Computed values

| compound | symmetry | functional | volume [Å³/atom] | observed |
|---|---|---|---|---|
| BaBe$_5$ | P6/mmm, no. 191 | GGA-PBEsol | 14 | - |
| K2Li2Ba4Ag4Po3Te9 | Pmm2 | r2SCAN+rVV10 | 31 | - |
| Ti4CN3 | R-3m | r²SCAN | 10 | - |
| AgZn$_2$GaSe$_4$ | I$\bar{4}$2m, no. 121 | r²SCAN | 24 | - |
| ThCuPSe | P3m1, no. 156 | r²SCAN | 23 | - |
| Pt$_2$ThSe$_4$ | Cc, no. 9 | r2SCAN+rVV10 | 24 | - |
| OsIr$_2$ZnGa$_2$Ge$_2$ | P$\bar{4}$n2, no. 118 | r²SCAN | 15 | - |
| Ag2CdGeTe4 | I-4 | r2SCAN+rVV10 | 32 | - |
| Sc$_4$SiBiTe$_2$ | R$\bar{3}$m, no. 166 | r²SCAN | 25 | - |
| CsHgScTe$_3$ | Cmcm, no. 63 | r²SCAN | 36 | - |
| Cs$_2$SnSi$_3$As$_6$ | C2/c, no. 15 | r²SCAN | 29 | - |
| Co$_5$Pt$_4$ | Fm$\bar{3}$m, no. 225 | r²SCAN | 13 | - |
| Mn$_2$InO$_5$ | Pbam, no. 55 | r2SCAN+U | 11 | - |
| Li6Mg3CrSi2O12 | P1 | r2SCAN+U | 10 | - |
| Pd$_{12}$P$_2$H$_5$ | Pmm2, no. 25 | r²SCAN | 12 | - |
| CdMnFe$_4$O$_8$ | F$\bar{4}$3m, no. 216 | r2SCAN+U | 12 | - |
| Ti7O11 | C2/m | r²SCAN | 11 | - |
| Ag$_3$Ir$_5$S$_9$ | R$\bar{3}$, no. 148 | HSE | 19 | - |
| KCaVO4 | P-1 | HSE | 19 | - |
| MoRe3Si4 | R3 | r²SCAN | 14 | - |
| Ca3IrN3 | Cmcm | r²SCAN | 16 | - |
| CaTiCl$_6$ | P321, no. 150 | r2SCAN+U+rVV10 | 25 | - |
| BaBi$_3$O$_4$SeI | C2/m, no. 12 | r²SCAN | 23 | - |
| infinite-layer CaCuO$_2$ | - | r2SCAN+U+rVV10 | 12 | - |
| Na$_4$AgAu | P4/mcc, no. 124 | r²SCAN | 26 | - |
| Fe$_5$O$_6$ | Cmc2$_1$, no. 36 | r2SCAN+U | 10 | - |
| Rb$_2$Pb$_2$O$_3$ | I2$_1$3, no. 199 | HSE | 25 | - |
| NiNbSbO$_6$ | P4$_2$nm, no. 102 | r2SCAN+U | 11 | - |
| wurtzite AlN | P63mc | r²SCAN | 10 | volume = 10.43 Å³/atom (diffraction) |
| HgZnO$_2$ | R$\bar{3}$m, no. 166 | r²SCAN | 13 | - |
| Ta$_9$IrSb$_2$ | P4$_2$/mmc, no. 131 | r2SCAN+rVV10 | 18 | - |
| Ta$_3$N | R$\bar{3}$c, no. 167 | r²SCAN | 15 | - |